HfTiO<sub>4</sub> (P4/mmm); r2SCAN+D3(BJ)-ATM; formation energy: -3.4 eV/atom; vs lab value: HfTiO4 (orthorhombic alpha-PbO2 type, disordered, Pbcn): formation enthalpy = -2034 kJ/mol, or -3.513 eV/atom (powder, 298 K, oxide-melt solution calorimetry with tabulated oxide enthalpies)
Hf<sub>2</sub>ZrTiO<sub>8</sub> (P2), ε_[001] = +1.6%, uniaxial; DFT (PBE); mean electron effective mass: 0.99 m_e
Pt<sub>3</sub>Au (Pm-3m), in the Fe<sub>3</sub>Au lattice; WC (remark: doubtful); density of states within about 0.2 eV of the Fermi level: 0.859 states/eV per atom
HfTaV<sub>4</sub>N<sub>6</sub> (P3m1), -1.6% biaxial strain parallel to (10-10); r2SCAN meta-GGA; density of states within about 0.4 eV of the Fermi level: 0.633 states/eV per atom; energy relative to the unstrained cell: 5.177 meV/atom; mean in-plane stress, positive in tension: -3.548 GPa
SiGe<sub>5</sub>P<sub>8</sub> (Pm); r2SCAN meta-GGA; formation energy: 0.2 eV/atom
Au2S (Pn-3m), at 3 GPa; DFT (PBEsol); lattice constant a: 5.214 Å; density: 9.980 g/cm³; change in volume: -3.393 %; vs lab value: Au2S (Cu2O type, Pn-3m) at ambient pressure: a = 5.02 Å (metastable compound); Au2S (cubic, Pn-3m) at ambient pressure: density = 11 g/cm³ (298 K)
HfWO<sub>5</sub> (Pm), +3.6% shear deformation between [010] and [001]; r2SCAN meta-GGA; calculated band gap: 2.0 eV
B<sub>3</sub>N<sub>2</sub>P (P-6m2); GFN1-xTB (tight binding) (remark: doubtful: it relaxed to a cell whose proportions differ from the given one's by over 8%); hole mass (harmonic mean over directions): 0.163 m_e